compound & space group & case & lab value & method & volume [Å³ per atom] \\
\hline
GeSi5 & C2/m & +3.6% isotropic strain within the (100) plane & - & GFN1-xTB (tight binding) & 23.3 \\
Ba2Sc4ZrNbO12 & Pm & - & - & DFT-PBEsol & 12.5 \\
copper iron tin selenide & Fmm2 & -2.4% isotropic strain within the (100) plane & - & DFT-PBE & 22.9 \\
HfTi4N5 & R-3m & - & - & PET-OMAD-S (machine-learned potential) & 9.7 \\
AlTaTe4 & P-6m2 & - & - & PBE+D3(BJ) & 25.8 \\
rock-salt indium mononitride & - & - & InN (P63mc): volume = 15.39 Å³/atom (diffraction) & SevenNet-l3i5 (machine-learned potential) & 13.1 \\
MgZnSe2 & R3m & - & - & DFT-PBE & 25.2 \\
TiMn2 & P63/mmc & - & volume = 13.27 Å³/atom (diffraction) & DFT (LDA) & 11.8 \\
ZnHgSeTe & P3m1 & - & - & Stillinger-Weber (force field) & 28.2 \\
Ni2GeSi & P2_1 & - & - & MACE-MPA-0 (machine-learned potential) & 12.1 \\
Hf2NbO6 & P-3m1 & +1.5% isotropic strain within the (0001) plane & - & DFT (r2SCAN) & 10.6 \\
CaZnO2 & P3m1 & - & - & DFT-PBE & 15.1 \\